Simulation summary

Within r2SCAN, a Sn-on-In substitution (Sn_In) (next to 3 As and 1 P) in ordered In0.4Ga0.6P0.2As0.8 (space group #8) (site fraction 1/6) is found to have a lattice parameter along the a axis of 13.70 Å, a lattice parameter b of 4.101 Å, a c of 10.07 Å, an average of the 4 shortest interatomic distances from the doping site of 2.639 Å and a relative change in volume per atom of 1.198 %.

Within r2SCAN+rVV10, the (110) TiAuAl surface (space group #107) (10.4-Å-thick slab) is found to have a work function φ of 4.41 eV.

the (010) La3Ni3Ge2 surface (space group #63) (10.3-Å-thick slab) was studied in BEEF-vdW, where its average DOS within approximately ±0.2 eV of the Fermi level equals 0.770 states/eV per atom.

Within r2SCAN0+SOC, a Cd-on-Zn substitution (Cd_Zn) (next to 4 Te) in ordered Hg0.5Zn0.5Se0.5Te0.5 (space group #115) (site fraction 1/8) is found to have a calculated largest energy gap near the Fermi level of 1.370 eV and a calculated occupied-unoccupied gap of 1.370 eV.

Within rev-vdW-DF2, the (100) YSc4N5 surface (space group #87) (14.4-Å-thick slab) (remark: doubtful: it includes the strain energy of another functional's geometry) is found to have a surface energy per unit area of 1.82 J/m².

Zr2FePd (space group #123) was studied in r2SCAN-L (remark: doubtful: it includes the strain energy of another functional's geometry), where its enthalpy of formation equals -0.41 eV atom⁻¹.

A P-on-O substitution (P_O) in SrLa2O4 (space group #227) (site fraction 1/16) was studied in HISS (remark: doubtful), where its calculated largest energy gap near the Fermi level equals 1.749 eV.

Ba2PbF6 (space group #71) was studied in r2SCAN+SOC (remark: doubtful: it includes the strain energy of another functional's geometry), where its enthalpy of formation equals -3.59 eV atom⁻¹.

The (001) surface of RuSeTe (space group P213) (9.2 Å film) was studied in HISS, where its ionization potential equals 5.64 eV.

the (001) Pd3AsSe surface (space group #12) (6.4-Å-thick slab) was studied in PBEsol, where its surface energy per unit area equals 0.33 J/m².

the (110) ScTaRuFe surface (space group #216) (4.4-Å-thick slab) was studied in r2SCAN, where its surface energy per unit area equals 2.27 J/m².

Within PBEsol, a neutral Co monovacancy (V_Co) in CuCoNiO4 (space group #74) (28-atom simulation cell) (remark: doubtful) is found to have a cell spin magnetic moment of 2.962 μB.

Within r2SCAN, a neutral La monovacancy (V_La) (site 2 of 2) in La8Ge5As (space group #82) (28-atom simulation cell) is found to have an average DOS within approximately ±0.4 eV of the Fermi level of 0.504 states/eV per atom.

The (010) surface of NaLiZnSe2 (space group C2/m) (6.1 Å film) was studied in AM05, where its ionization potential equals 4.43 eV.

Within mBEEF, a Sn-on-P substitution (Sn_P) (next to 1 La, 2 Sc and 3 Y) in LaY2ScP4 (space group #10) (site fraction 1/16) is found to have an average DOS within approximately ±0.4 eV of the Fermi level of 0.201 states/eV per atom.

Within HISS, the neutral Pb self-interstitial (Pb_i) in Pb3Sn2S4Se (space group #44) (30-atom simulation cell) is found to have a calculated largest energy gap near the Fermi level of 0.356 eV and a calculated occupied-unoccupied gap of 0.356 eV.

TaMoS3Se (space group #160) was studied in vdW-DF3-opt1 (remark: doubtful: the cells may differ in a second way, such as a distortion that only some of them made, so their differences needn't come from the stated change), where its average DOS within approximately ±0.4 eV of the Fermi level equals 0.375 states/eV per atom.

Within HSE06, a neutral Cu monovacancy (V_Cu) (site 1 of 7) in AuCu14Zn (space group #38) (vs. pure elements, 48 atoms/cell) (remark: doubtful: it includes the strain energy of another functional's geometry) is found to have an E_form of 1.04 eV.

A neutral Te vacancy (site 2 of 2) in a sheet of Pt3Se4Te2 (27-atom cell, from the pure elements) was studied in LDA (remark: doubtful: it includes the strain energy of another functional's geometry), where its E_form equals 2.12 eV.

Within PBEsol, a Br-on-Cl substitution (Br_Cl) (site 2 of 2) in RbYIn2Cl6 (space group #146) (site fraction 1/24) is found to have a lattice parameter along the a axis of 7.723 Å, a c of 19.50 Å, a mean dopant–nearest-neighbour distance of 2.830 Å and a relative change in volume per atom of 0.627 %.

The (010) surface of CoPSe (space group Pca21) (11.1 Å film) was studied in MACE-MPA-0 (machine-learned potential), where its surface energy per unit area equals 0.74 J/m².

the (10-10) ScPdP surface (space group #189) (22.6-Å-thick slab) was studied in r2SCAN, where its mean NN distance equals 2.531 Å, its film thickness (nucleus to nucleus) equals 21.51 Å and its minimum nearest-neighbour distance equals 2.440 Å.

A Se-on-S substitution (Se_S) (site 2 of 3) in vanadium sesquisulfide (space group #2) (site fraction 1/18) was studied in PBEsol, where its substitutional energy equals 0.51 eV.

NbTe3 (space group #11) was studied in rev-vdW-DF2, where its volume per atom equals 27.1 Å³/atom.

Fe4Pt2Pd2GaSi2Ge (space group #107) was studied in LAK, where its average DOS within approximately ±0.4 eV of the Fermi level equals 0.538 states/eV per atom, its spin polarisation in the vicinity of the Fermi level equals -50.76 % and its maximum spin magnetic moment on a single atom equals 2.599 μB.

Within r2SCAN, neutral antisite Mo on the W sublattice (Mo_W) (site 3 of 3) in W4Mo2C3 (space group #8) (27-atom simulation cell) is found to have an average outward relaxation of the first-neighbor shell around the defect of 0.005 Å and a greatest distance moved by any host atom of 0.024 Å.

the (010) BaSr5O6 surface (space group #12) (11.0-Å-thick slab) was studied in HSE06, where its calculated Eg (direct) equals 2.776 eV.

Bi substituting for Te in BeTe (space group P42/mnm) (1 in 16) was studied in r2SCAN, where its substitutional energy equals 2.52 eV.

Within r2SCAN+SOC, the (010) Y5ZrSb6 surface (space group #12) (19.3-Å-thick slab) is found to have an average DOS within approximately ±0.2 eV of the Fermi level of 0.263 states/eV per atom.

epsilon-trinickel nitride was studied in r2SCAN, where its lattice parameter along the a axis equals 4.573 Å and its c equals 4.240 Å. Measurements on Ni3N (P6322) find a = 4.594, c = 4.325 Å (powder X-ray diffraction).

Within PBEsol, CoPtNi5 (space group R3m) is found to have a lowest zone-center optical phonon frequency (negative if imaginary) of 54.32 cm⁻¹.

Within HSE06, Cs2CdGeTe4 (space group #121) is found to have a volume per atom of 39.9 Å³/atom.